Simulation summary

| Formula | Space group | Case | Functional | Result | lab value |
|---|---|---|---|---|---|
| Sn$_2$LaKO$_6$ | No. 123 | - | PBE | lattice parameter a 4.088 Å; c 8.243 Å; density ρ 6.165 g/cm3; average nearest-neighbor distance 2.205 Å; shortest La–X distance (X in the first shell) 2.715 Å; distance from La to its farthest first-shell neighbor 2.891 Å | - |
| ordered Ba$_{0.5}$Ca$_{0.5}$HfO$_3$ | No. 123 | at 3 GPa | PBE | lattice parameter a 5.850 Å; c 4.132 Å; density ρ 7.403 g/cm3; average nearest-neighbor distance 2.236 Å; shortest O–X distance (X in the first shell) 2.066 Å; distance from O to its farthest first-shell neighbor 2.069 Å | - |
| Co$_{11}$TiDy | No. 44 | - | PBE | lattice parameter a 4.668 Å; length of lattice vector b 8.333 Å; c 8.312 Å | - |
| LaYAl2O6 | I-42m | +0.8% biaxial strain in the (001) plane | PBEsol | lattice parameter a 5.299 Å; c 7.496 Å; density ρ 5.960 g/cm3; average nearest-neighbor distance 1.995 Å; shortest Y–X distance (X in the first shell) 2.330 Å; distance from Y to its farthest first-shell neighbor 2.650 Å | - |
| BiSb$_5$Te$_9$ | - | two-dimensional crystal | PBE | lattice parameter a 4.329 Å; length of lattice vector b 22.54 Å; average nearest-neighbor distance 3.052 Å; thickness excluding van der Waals radii 7.493 Å; shortest Te–X distance (X in the first shell) 2.995 Å; distance from Te to its farthest first-shell neighbor 3.255 Å | - |
| SnZnGe$_2$O$_4$ | No. 107 | - | rev-vdW-DF2 | lattice parameter a 3.701 Å; c 17.41 Å; density ρ 5.478 g/cm3; average nearest-neighbor distance 2.071 Å | - |
| AlCuAgCo | No. 119 | -2% biaxial strain in the (001) plane | PBEsol | lattice parameter a 3.586 Å; c 7.989 Å; density ρ 8.319 g/cm3; average nearest-neighbor distance 2.536 Å; shortest Ag–X distance (X in the first shell) 2.536 Å; distance from Ag to its farthest first-shell neighbor 2.684 Å | - |
| zinc-blende BP | No. 216 | - | r2SCAN | lattice parameter a 4.537 Å; density ρ 2.973 g/cm3; average nearest-neighbor distance 1.964 Å | a = 4.538 Å (sphalerite, 298 K, low-temperature form), density = 2.9 g/cm³ (sphalerite, low-temperature form) |
| MoSnS$_2$Se$_2$ | No. 156 | - | r²SCAN+rVV10 | lattice parameter a 3.448 Å; c 25.16 Å; density ρ 5.598 g/cm3; average nearest-neighbor distance 2.559 Å; shortest S–X distance (X in the first shell) 2.469 Å; distance from S to its farthest first-shell neighbor 2.569 Å | - |
| CaHBO3 | P21/c | +2% biaxial strain in the (001) plane | PBE | lattice parameter a 3.667 Å; length of lattice vector b 9.790 Å; c 7.999 Å; density ρ 2.485 g/cm3; average nearest-neighbor distance 1.426 Å; shortest Ca–X distance (X in the first shell) 2.374 Å | CaHBO3 (P21/c): a = 3.567 Å (X-ray diffraction, on the paper's own axes) |
| BiNi$_2$Y$_2$Sb | No. 160 | +1.5% biaxial strain in the (0001) plane | PBEsol | lattice parameter a 4.542 Å; c 21.70 Å; density ρ 8.044 g/cm3; average nearest-neighbor distance 2.696 Å; shortest Y–X distance (X in the first shell) 2.665 Å; distance from Y to its farthest first-shell neighbor 3.210 Å | - |
| SnPb$_3$Te$_4$ | No. 123 | -2.4% biaxial strain in the (001) plane | PBE | lattice parameter a 4.503 Å; c 13.11 Å; density ρ 7.812 g/cm3; average nearest-neighbor distance 3.184 Å; shortest Sn–X distance (X in the first shell) 3.184 Å; distance from Sn to its farthest first-shell neighbor 3.228 Å | - |
| ordered CdSnS$_{1.5}$Se$_{0.5}$ | No. 8 | at 4 GPa | PBEsol | lattice parameter a 12.75 Å; length of lattice vector b 3.955 Å; c 6.839 Å; density ρ 6.242 g/cm3; average nearest-neighbor distance 2.706 Å; shortest Cd–X distance (X in the first shell) 2.628 Å | - |
| ordered Hg$_{0.5}$Cd$_{0.5}$S$_{0.75}$Se$_{0.25}$ | No. 156 | -0.5% biaxial strain in the (11-20) plane | r2SCAN | lattice parameter a 4.216 Å; c 13.72 Å; density ρ 6.264 g/cm3; average nearest-neighbor distance 2.570 Å; shortest S–X distance (X in the first shell) 2.554 Å; distance from S to its farthest first-shell neighbor 2.579 Å | - |
| orthorhombic PdSi | - | - | PBE | lattice parameter a 5.617 Å; length of lattice vector b 3.460 Å; c 6.193 Å; density ρ 7.422 g/cm3; average nearest-neighbor distance 2.457 Å; shortest Si–X distance (X in the first shell) 2.457 Å | a = 5.617, b = 3.391, c = 6.153 Å (diffraction, on the paper's own axes), density = 7.69 g/cm³ |
| Al$_6$Ni$_3$Eu | No. 59 | - | PBE+U | lattice parameter a 4.080 Å; length of lattice vector b 7.033 Å; c 11.21 Å | - |
| SnHgPb$_3$S$_5$ | No. 107 | at 2 GPa | PBEsol | lattice parameter a 4.076 Å; c 28.41 Å; density ρ 7.746 g/cm3; average nearest-neighbor distance 2.751 Å | - |
| TiSi$_3$O$_8$ | No. 12 | +2.25% biaxial strain in the (010) plane | PBE | lattice parameter a 8.834 Å; length of lattice vector b 5.487 Å; c 4.441 Å; density ρ 4.013 g/cm3; average nearest-neighbor distance 1.794 Å; shortest Ti–X distance (X in the first shell) 1.914 Å | - |
| Ba$_2$OI$_2$ | No. 72 | -0.75% biaxial strain in the (001) plane | PBE | lattice parameter a 7.702 Å; length of lattice vector b 13.93 Å; c 6.898 Å; density ρ 4.885 g/cm3; average nearest-neighbor distance 2.964 Å; shortest Ba–X distance (X in the first shell) 2.541 Å | Ba2OI2 (Ibam): a = 7.472 Å (single crystal, 173 K, single-crystal X-ray diffraction, on the paper's own axes) |
| Al$_3$Ga$_3$NAs$_5$ | No. 6 | -2.4% uniaxial strain along [001] | PBEsol | lattice parameter a 5.461 Å; length of lattice vector b 3.849 Å; c 11.45 Å; density ρ 4.686 g/cm3; average nearest-neighbor distance 2.262 Å; shortest Al–X distance (X in the first shell) 1.917 Å | - |
| In2AlAs2Sb | P3m1 | at 6 GPa | PBEsol | lattice parameter a 4.178 Å; c 10.29 Å; density ρ 5.637 g/cm3; average nearest-neighbor distance 2.512 Å; shortest In–X distance (X in the first shell) 2.562 Å; distance from In to its farthest first-shell neighbor 2.716 Å | - |
| ordered SrHf$_{0.5}$Ti$_{0.5}$O$_3$ | No. 25 | - | PBEsol | lattice parameter a 4.011 Å; length of lattice vector b 7.932 Å; c 4.058 Å; density ρ 6.400 g/cm3; average nearest-neighbor distance 2.087 Å; shortest Sr–X distance (X in the first shell) 2.675 Å | - |
| MoP | No. 194 | -3% uniaxial strain along [1-100] | PBEsol | lattice parameter a 3.138 Å; c 12.84 Å; density ρ 7.557 g/cm3; average nearest-neighbor distance 2.420 Å; shortest P–X distance (X in the first shell) 2.416 Å; distance from P to its farthest first-shell neighbor 2.445 Å | unstrained MoP (hexagonal, P-6m2): density = 7.34 g/cm³ (298 K) |
| 1T-HfS$_2$ | No. 164 | -2% uniaxial strain along [1-100] | PBE+D3(BJ) | lattice parameter a 3.556 Å; c 5.783 Å; density ρ 6.287 g/cm3; average nearest-neighbor distance 2.524 Å; shortest Hf–X distance (X in the first shell) 2.524 Å; distance from Hf to its farthest first-shell neighbor 2.540 Å | unstrained HfS2 (1T, P-3m1): a = 3.63 Å; unstrained HfS2 (P-3m1): density = 6.18 g/cm³ (pycnometry) |
| GaAl2 | P-3m1 | - | PBEsol | lattice parameter a 2.864 Å; c 7.036 Å; density ρ 4.109 g/cm3; average nearest-neighbor distance 2.852 Å; shortest Ga–X distance (X in the first shell) 2.864 Å; distance from Ga to its farthest first-shell neighbor 2.882 Å | - |
| ordered NbAs$_{0.5}$P$_{0.5}$ | No. 7 | -0.75% biaxial strain in the (001) plane | PBE | lattice parameter a 4.787 Å; length of lattice vector b 4.787 Å; c 6.303 Å; density ρ 7.250 g/cm3; average nearest-neighbor distance 2.562 Å; shortest As–X distance (X in the first shell) 2.574 Å | - |
| Pb2GaSbO6 | P4/mmm | - | PBE | lattice parameter a 4.002 Å; c 8.137 Å; density ρ 8.944 g/cm3; average nearest-neighbor distance 2.133 Å; shortest Ga–X distance (X in the first shell) 2.001 Å; distance from Ga to its farthest first-shell neighbor 2.084 Å | - |
| Sc2GaAlO6 | P-6m2 | -3.6% biaxial strain in the (11-20) plane | PBEsol | lattice parameter a 3.203 Å; c 11.20 Å; density ρ 4.553 g/cm3; average nearest-neighbor distance 1.898 Å; shortest O–X distance (X in the first shell) 1.806 Å; distance from O to its farthest first-shell neighbor 2.132 Å | - |
| Mg2CdHgTe4 | Cm | - | PBEsol | lattice parameter a 15.16 Å; length of lattice vector b 4.585 Å; c 7.886 Å; density ρ 5.366 g/cm3; average nearest-neighbor distance 2.790 Å; β (conventional cell) 100.2 degrees | - |
| Al$_4$CuRu | No. 11 | +1.5% uniaxial strain along [001] | PBEsol | lattice parameter a 4.105 Å; length of lattice vector b 5.588 Å; c 8.402 Å; density ρ 4.706 g/cm3; average nearest-neighbor distance 2.487 Å; shortest Al–X distance (X in the first shell) 2.481 Å | - |
| ScLa$_3$ | No. 44 | -1.2% uniaxial strain along [010] | r2SCAN | lattice parameter a 3.733 Å; length of lattice vector b 11.62 Å; c 6.308 Å; density ρ 5.604 g/cm3; average nearest-neighbor distance 3.476 Å; shortest Sc–X distance (X in the first shell) 3.456 Å | - |
| AlB4N5 | Cm | at 4 GPa | rev-vdW-DF2 | lattice parameter a 9.663 Å; length of lattice vector b 2.595 Å; c 8.121 Å; density ρ 2.700 g/cm3; average nearest-neighbor distance 1.464 Å; shortest Al–X distance (X in the first shell) 1.725 Å | - |